Calculated properties

## ilmenite TiCdO3 in R-3, No. 148
r2SCANh results
computed smallest direct band-gap energy E_g,dir: 4.52 eV
theoretical density: 5.90 g/cm3
E_compound − E_competing phases: -27 meV per atom
measured: density = 5.8 g/cm³ (ilmenite); TiCdO3 (R-3): band gap = 3.98 eV (film, 125.07 nm, UV-Vis transmission)

## K2SbBrCl5 in P-1, No. 2
HSEsol results
computed smallest direct band-gap energy E_g,dir: 1.09 eV
theoretical density: 2.77 g/cm3

## TaLi2CsS4 in I-42m, No. 121
HSE06 results
computed smallest direct band-gap energy E_g,dir: 3.49 eV

## SiPH6I in Cm
HSE06 results
computed smallest direct band-gap energy E_g,dir: 5.48 eV

## InKP2 in P2_1, No. 4
r2SCAN+rVV10 results
computed smallest direct band-gap energy E_g,dir: 1.94 eV

## NbTlCs2Te4 in I-42d, No. 122
HSE06 results
computed smallest direct band-gap energy E_g,dir: 2.28 eV
computed E_g (with SOC): 2.13 eV

## KAlSiO4 in R-3m
HSE06 results
computed smallest direct band-gap energy E_g,dir: 6.30 eV

## AuCsAs2 in C2/m, No. 12
HSE06 results
computed smallest direct band-gap energy E_g,dir: 1.34 eV